DFT results

formula; space group; system; functional; volume [Å³/atom]; measured
Cd4SnSiO8; P3m1; -; optPBE-vdW; 15; -
Ca2ScBiO6; Fm-3m; -; HSEsol; 13; -
K4Ta3NbO12; Im-3m; biaxial ε_∥ = -2%, (111) plane; MACE-MPA-0 (machine-learned potential); 13; -
Ag4In4Se5S3; P1; +2% biaxial strain in the (001) plane; HSE06; 27; -
SrSiOSe2; P2_12_12_1; -; SOGGA; 22; -
AgBaOH; P4/nmm; -; r2SCAN; 16; -
BaPb6; Cmcm; -; HSE06; 37; -
Sc3Fe2RuSi3; Amm2; biaxial ε_∥ = -1.2%, (001) plane; PBEsol; 14; -
ordered MgS0.5Te0.5; Pmc2_1; -; PBEsol; 27; -
ordered Sn0.4Si0.6; Imma; -; GFN1-xTB (tight binding); 26; -
Mn2Co4AlGe; R-3m; -; PBEsol; 11; -
CdZn3Se3Te; R3m; -; PET-MAD-S 1.6+D3(BJ) (machine-learned potential); 25; -
Ag7AuAl2Sb; Cm; -; PBEsol; 17; -
Ba2CaSb2; P-3m1; -; HSE06; 41; -
Ag3AsO4; P-43n; biaxial ε_∥ = -3%, (001) plane; PET-MAD-S 1.6 (machine-learned potential); 14; unstrained Ag3AsO4 (P-43n): volume = 14.31 Å³/atom (diffraction)
InAlB2P4; P3m1; biaxial ε_∥ = -1.5%, (0001) plane; PET-MAD-S 1.6 (machine-learned potential); 17; -